Formula	Space group	Case	Functional	Volume [Å³/atom]	experimental value
In₂AlNSb₂	P3m1, trigonal	at a pressure of 4 GPa	r2SCAN+rVV10	24.2	-
Ca₃Al₂O₆ (tricalcium aluminate)	I4/mmm, tetragonal	-	DFT-r2SCAN	11.5	Ca3Al2O6 (Pm-3m): volume = 13.43 Å³/atom (diffraction)
Ga3AlPAs3	P3m1	-	GFN1-xTB (tight binding)	23.0	-
HfZrSnSe₆	R3, rhombohedral	-	HSE06+D3(BJ)	24.4	-
ordered CdS₀.₅Te₀.₅	Pmn2₁, orthorhombic	at a pressure of 2 GPa	DFT-r2SCAN	28.8	-
HfZr₂Se₃Te₃	P3m1, trigonal	-	r2SCAN+D3(BJ)	28.0	-
LiMgZn₃Al	R3m, rhombohedral	-	DFT-r2SCAN	16.1	-
BaLaTe₂	R3̄m, rhombohedral	biaxial ε∥ = +1%, (0001) plane	DFT-HSE06	38.1	-
ScCu₂Ga	P4/mmm, tetragonal	-	SCAN	14.9	ScCu2Ga (Fm-3m): volume = 14.59 Å³/atom (diffraction)
CsMgAgS₂	Cmme, orthorhombic	biaxial ε∥ = -1.5%, (010) plane	DFT-r2SCAN	27.1	-
ScAsS4	P-1	-	rVV10	23.0	-
CrBiO₄	C2/c, monoclinic	-	DFT-r2SCAN	12.6	-